First-principles data

[PBE+D3(BJ)] beta-GaS (P6_3/mmc), input structure in space group P63/mmc: lattice constant a = 3.591 Å, lattice constant c = 15.45 Å, density = 3.920 g/cm³, mean distance to the nearest neighbour = 2.341 Å, shortest distance from Ga to another atom = 2.341 Å [experiment: a = 3.587 Å (GaS type), density = 3.86 g/cm³ (hexagonal (lamellar))]
[GGA-PBEsol] ordered HfSnS3.5Se0.5 (Cm), (001) biaxial strain, ε = -1%: lattice constant a = 12.58 Å, lattice constant b = 7.178 Å, lattice constant c = 7.287 Å, density = 5.465 g/cm³, mean distance to the nearest neighbour = 2.533 Å, shortest distance from Se to its first shell of neighbours = 2.669 Å
[PBE+D3(BJ)] SnVS4 (P2/m) (remark: not the ground state): lattice constant a = 5.418 Å, lattice constant b = 3.437 Å, lattice constant c = 6.276 Å, density = 4.234 g/cm³, mean distance to the nearest neighbour = 2.411 Å, β of the conventional cell = 90.65 °
[GGA-PBE] Cu2NF (P-4m2), +1.5% biaxial strain in the (001) plane: lattice constant a = 2.985 Å, lattice constant c = 5.544 Å, density = 5.383 g/cm³, mean distance to the nearest neighbour = 1.967 Å, shortest distance from N to its first shell of neighbours = 1.891 Å, longest distance from N to its first shell of neighbours = 1.891 Å
[GGA-PBEsol] ordered Ga0.75Al0.25N (Cm), uniaxial [001] strain of +2.4%: lattice constant a = 11.68 Å, lattice constant b = 3.142 Å, lattice constant c = 5.608 Å, density = 5.379 g/cm³, mean distance to the nearest neighbour = 1.928 Å, shortest distance from N to its first shell of neighbours = 1.907 Å
[GGA-PBEsol] Pb7S4Se3 (R-3m), ordered, space group R-3m, 29% unlike pairs: lattice constant a = 4.230 Å, lattice constant c = 72.52 Å, density = 8.050 g/cm³, mean distance to the nearest neighbour = 2.979 Å
[GGA-PBE] LuAlLa2O6 (Pm), (001) biaxial strain, ε = +1.6%: lattice constant a = 5.957 Å, lattice constant b = 3.919 Å, lattice constant c = 7.596 Å, density = 5.746 g/cm³, mean distance to the nearest neighbour = 2.033 Å, shortest distance from La to its first shell of neighbours = 2.331 Å
[GGA-PBE] MnP-type VAs (Pnma): lattice constant a = 5.867 Å, lattice constant b = 3.341 Å, lattice constant c = 6.272 Å, density = 6.800 g/cm³, mean distance to the nearest neighbour = 2.436 Å, shortest distance from V to its first shell of neighbours = 2.436 Å [experiment: a = 5.85, b = 3.366, c = 6.289 Å (powder X-ray diffraction, on the paper's own axes), density = 6.28 g/cm³]
[GGA-PBE] NiCoY6 (Pmc2_1): lattice constant a = 9.541 Å, lattice constant b = 6.318 Å, lattice constant c = 6.919 Å
[r²SCAN+D3(BJ)] ordered GaSe0.75S0.25 (P3m1): lattice constant a = 3.711 Å, lattice constant c = 31.83 Å, density = 4.793 g/cm³, mean distance to the nearest neighbour = 2.419 Å, shortest distance from S to its first shell of neighbours = 2.367 Å, longest distance from S to its first shell of neighbours = 2.368 Å
[GGA-PBEsol] Ag2Na (Fd-3m), 2.5 GPa: lattice constant a = 7.746 Å, density = 6.824 g/cm³, mean distance to the nearest neighbour = 2.896 Å, mean distance from the Ag site to its 6 nearest neighbours = 2.739 Å [experiment: Ag2Na (Fd-3m) at ambient pressure: a = 7.943 Å (powder X-ray diffraction)]
[GGA-PBEsol] Co5CuS8 (F-43m), (111) biaxial strain, ε = -0.5%: lattice constant a = 9.220 Å, density = 5.209 g/cm³, mean distance to the nearest neighbour = 2.165 Å, shortest distance from Cu to its first shell of neighbours = 2.193 Å, longest distance from Cu to its first shell of neighbours = 2.195 Å, strain normal to the (111) plane = 0.578 %